Calculated properties

| formula | space group | case | theory | remark | result | observed |
|---|---|---|---|---|---|---|
| tetragonal NiAlLa2O6 | P4/mmm | - | PBEsol | - | electronic density of states near the Fermi level (within about 0.2 eV) 0.099 states/eV per atom; spin polarization near the Fermi level 0.53 % | - |
| WC-type niobium nitride | P-6m2 | +1% [1-100] uniaxial strain | PBE+SOC | - | calculated electronic band gap 0.00 eV | unstrained NbN (δ, cubic, Fm-3m): band gap 0 eV (a metal, no gap) |
| Cd2SSe | P3m1 | - | HSE06@PBE | - | calculated electronic band gap 1.48 eV | - |
| tetragonal zirconia | P4_2/nmc | - | r2SCAN | doubtful | harmonic mean of the directional hole effective masses 1.520 mₑ; elastic stiffness constant C33 297.8 GPa | - |
| In2SeS | Pmn21 | - | PBE | - | ΔE_f -0.50 eV per atom | - |
| trigonal ReSn2WS8 | P3m1 | - | LDA | - | calculated electronic band gap 0.00 eV | - |
| HfAu | Pm-3m | on the lattice of HfCu | AM05 | - | electronic density of states near the Fermi level (within about 0.2 eV) 0.998 states/eV per atom; average band velocity magnitude at E_F 4.875 10⁵ m/s; elastic stiffness constant C12 331.7 GPa | - |
| Mg2SnGeO6 | R3 | - | PBE | doubtful | harmonic mean of the directional hole effective masses 2.266 mₑ | - |
| Ca4PVS8 | C2/m | - | PBE | - | net magnetization 0.04 μB/atom | - |
| monoclinic Al2GaN2P | P2_1 | uniaxial strain ∥ [100]: +3%, transverse dimensions constant | GLLB-SC | - | electron band mass 0.26 mₑ | - |
| SnPbSeTe | R3m | -2.4% uniaxial strain along [0001] | LDA | - | strain-induced change in total energy 2.435 meV per atom; uniaxial stress σ (positive in tension) -1.143 GPa | - |
| cubic CdKI3 | Pm-3m | - | r2SCAN | - | crystal density 4.209 g/cm^3; nearest-neighbor distance averaged over all atoms 3.218 Å; cell length a 5.944 Å; mean distance between the cadmium site and the 6 closest atoms 2.972 Å | - |
| ZrPtSi | Pnma | - | r2SCAN | - | average volume per atom 16.4 Å^3/atom | volume 16.17 Å³/atom (295 K, diffraction) |
| zinc-blende TiC | F-43m | - | PBE | - | calculated smallest direct gap 0.414 eV | - |
| InLiO | P4/mmm | -0.8% biaxial strain in the (110) plane | PET-MAD-S 1.6 (machine-learned potential) | - | lowest q = 0 optical phonon frequency ν_opt (minus sign if imaginary) 144.2 cm-1 | - |
| HfMo2N3 | P-3m1 | - | RPBE | doubtful: it includes the strain energy of another functional's geometry | ΔE_f -0.46 eV per atom | - |